DFT results

Within HSE06@PBE, chalcopyrite NaPN2 (+4.5% (001) biaxial strain) is found to have a calculated energy band gap of 5.82 eV.
Cu3Sn intermetallic in Fm-3m (using the Cu3Al cell parameters) was studied in PBEsol, where its calculated energy band gap equals 0.00 eV. In the lab, unstrained Cu3Sn (phase not stated) shows a band gap of 0 eV (a metal, no gap).
Within r2SCAN, Cu in Fm-3m (at 12 GPa) is found to have a calculated energy band gap of 0.00 eV. Experiment gives Cu (Fm-3m) at ambient pressure a band gap of 0 eV (a metal, no gap).
Within PBE+D3(BJ), cubic barium fluoride in Fm-3m is found to have a calculated energy band gap of 6.73 eV. Experimentally, it has a band gap of 10.59 eV.
Zn2SeS in P-4m2 was studied in AM05, where its calculated energy band gap equals 1.75 eV.
Within r2SCAN, ScGaN2 in R-3m is found to have a calculated energy band gap of 1.86 eV.
Within HSE06, Ga3AlP4 (gallium aluminum phosphide) in P3m1 is found to have a calculated energy band gap of 2.22 eV.
Within HSE06@PBE, CaAl2Si2-type BaCd2As2 in P-3m1 is found to have a calculated energy band gap of 0.91 eV. In the lab, it shows a band gap of 0.73 eV (powder, photoluminescence).